DFT results

| Crystal | Symmetry | System | Functional | Remark | Result | lab value |
|---|---|---|---|---|---|---|
| Ag5Au2 | C2/m | -1% equibiaxial strain in (100) | r²SCAN | - | unit-cell edge length a 5.107 Å; cell length b 2.885 Å; c-axis lattice parameter 16.46 Å; density 12.83 g/cm^3; average nearest-neighbour interatomic distance 2.861 Å; d_min(Au–first shell) 2.869 Å | - |
| TaVIr6 | P-6m2 | - | r²SCAN | - | volume 14.4 Å³ per atom | - |
| V4MnIr5 | P4/mmm | - | optB88-vdW | doubtful: the result may owe much to the strain of another method's geometry | DOS within ~0.2 eV of E_F 1.207 states/eV per atom; spin polarization near the Fermi level 3.62 %; maximum atom-resolved spin moment 3.356 Bohr magnetons | - |
| Ni4In | Imma | - | GGA-PBEsol | - | DOS within ~0.2 eV of E_F 1.097 states/eV per atom; spin polarization near the Fermi level -33.10 %; isotropic shear modulus μ (Hill approximation) 59.67 GPa; isotropic Young's modulus in the Voigt–Reuss–Hill (VRH) scheme 161.3 GPa; maximum atom-resolved spin moment 0.293 Bohr magnetons; Voigt-Reuss-Hill Poisson ratio ν_VRH 0.352 | - |
| Ruddlesden-Popper strontium orthostannate | I4/mmm | -3% axial strain along [110] at fixed cross-section | mTASK | - | calculated electronic band gap 5.06 eV | unstrained Sr2SnO4 (Cmce): optical gap 4.6 eV (roughly, at an unstated temperature, by optical absorption) |
| Pb3Si | Pmma | - | GGA-PBEsol | - | formation enthalpy 0.41 eV per atom | - |
| Zr3As4 | I-43d | - | SevenNet-l3i5 (machine-learned potential) | without LO-TO splitting | maximum zone-center phonon frequency (no LO-TO splitting) 228 cm⁻¹ | - |
| ordered Mg0.5Cd0.5S | P3m1 | - | AM05 | - | calculated electronic band gap 1.93 eV | - |
| BaAgAsS4 | I-4 | - | WC | - | calculated minimum direct energy gap 1.855 eV | - |
| MnRu4CuGa2 | P4/mmm | - | LDA | - | DOS within ~0.2 eV of E_F 0.941 states/eV per atom; spin polarization near the Fermi level 6.03 %; maximum atom-resolved spin moment 2.336 Bohr magnetons | - |
| ordered Mg0.2Zn0.4Hg0.4Te | Imm2 | - | GGA-PBEsol | - | hole conductivity effective mass (directional harmonic mean) 0.109 m₀ | - |
| gamma-TiAl | P4/mmm | +1% uniaxial strain along [001] | r²SCAN | - | calculated electronic band gap 0.00 eV | unstrained TiAl (phase not stated): band gap 0 eV (metallic, no gap) |
| Mg4HgS2Te3 | Cm | - | MACE-MPA-0 (machine-learned potential) | - | isotropic shear modulus μ (Hill approximation) 15.22 GPa; isotropic Young's modulus in the Voigt–Reuss–Hill (VRH) scheme 40.47 GPa; Voigt-Reuss-Hill Poisson ratio ν_VRH 0.329; longitudinal wave speed c_L in a polycrystal 3.836 km s⁻¹; transverse sound velocity v_t of the polycrystalline aggregate 1.936 km s⁻¹; elastic-constant Debye temperature T_D 207.0 K | - |
| H2CdF4 | C2/m | at 5 GPa | r²SCAN | - | hole conductivity effective mass (directional harmonic mean) 3.005 m₀ | - |
| HfZrTaSe6 | Cm | - | v2-sregTM | - | DOS within ~0.2 eV of E_F 0.340 states/eV per atom | - |
| Ge3O4 | Pbam | - | r2SCAN+rVV10 | doubtful: it includes the strain energy of another functional's geometry | formation enthalpy -1.48 eV per atom | - |
| SrSiVSbO8 | P3 | - | GGA-PBEsol | - | electron effective mass m* 0.74 m₀ | - |
| manganese diiodide | C2/m | - | r2SCAN+rVV10 | - | net spin moment 0.00 μB per atom | - |
| Cr4Co2CAs | P-3m1 | - | GGA-PBEsol | - | DOS within ~0.2 eV of E_F 1.079 states/eV per atom; isotropic shear modulus μ (Hill approximation) 81.96 GPa; isotropic Young's modulus in the Voigt–Reuss–Hill (VRH) scheme 219.9 GPa; stiffness matrix element C11 310.2 GPa; stiffness matrix element C12 185.1 GPa; stiffness matrix element C13 171.9 GPa | - |
| Fe2PtAu3Ir2 | Pmmm | - | r²SCAN | - | DOS within ~0.2 eV of E_F 0.689 states/eV per atom; spin polarization near the Fermi level -51.91 %; maximum atom-resolved spin moment 3.467 Bohr magnetons | - |
| C8H4N2 | P21/c | pressure: 1 GPa | r2SCAN+D3(BJ) | - | calculated electronic band gap 3.26 eV | - |
| W2Ru3Ni | Cm | -1.2% equibiaxial strain in (100) | optPBE-vdW | - | DOS within ~0.2 eV of E_F 1.087 states/eV per atom; E_strain 4.702 meV per atom; ⟨σ_∥⟩ (tension positive) -4.280 GPa | - |
| Ta3Ag2 | I4/mmm | - | GGA-PBEsol | - | frequency of the lowest Γ-point optical mode (negative values denote imaginary frequencies) 101.1 cm⁻¹ | - |
| Cs3H2F | I4/mmm | - | PBEsol+D3 | - | frequency of the lowest Γ-point optical mode (negative values denote imaginary frequencies) 28.97 cm⁻¹ | - |
| CeCu2Sn2 | I4/mmm | - | GGA-PBEsol | - | volume 20.5 Å³ per atom | - |
| Hg3Cd5S7Se | P3m1 | - | PET-MAD-S 1.6 (machine-learned potential) | - | frequency of the lowest Γ-point optical mode (negative values denote imaginary frequencies) 14.11 cm⁻¹ | - |
| Ca3AsBrCl2 | P4/mmm | constrained to the Ca3PBrCl2 lattice | r2SCANh | - | calculated minimum direct energy gap 2.572 eV | - |
| AgSc3As2Te2 | P-4m2 | on the lattice of AgIn3As2Te2 | HSE06 | - | calculated electronic band gap 1.27 eV | - |
| Rb3ReO4 | Imm2 | - | MACE-MPA-0+D3(BJ) (machine-learned potential) | without LO-TO splitting | maximum zone-center phonon frequency (no LO-TO splitting) 823 cm⁻¹ | - |
| In3Au2Co2Sb3 | P3m1 | - | HSE06 | without LO-TO splitting | maximum zone-center phonon frequency (no LO-TO splitting) 223 cm⁻¹ | - |
| RhCo3Al4 | P4/mmm | +1.5% uniaxial strain along [001] | r²SCAN | - | DOS within ~0.2 eV of E_F 0.460 states/eV per atom; E_strain 2.102 meV per atom; tension-positive uniaxial stress 3.909 GPa | - |
| ordered Ga0.5Al0.5P0.5As0.5 | Pmm2 | +2.25% biaxial (100) strain at constant perpendicular cell length | GGA-PBEsol | doubtful | average high-frequency dielectric constant 10.89; n_avg (long-wavelength limit, mean over directions) 3.300 | - |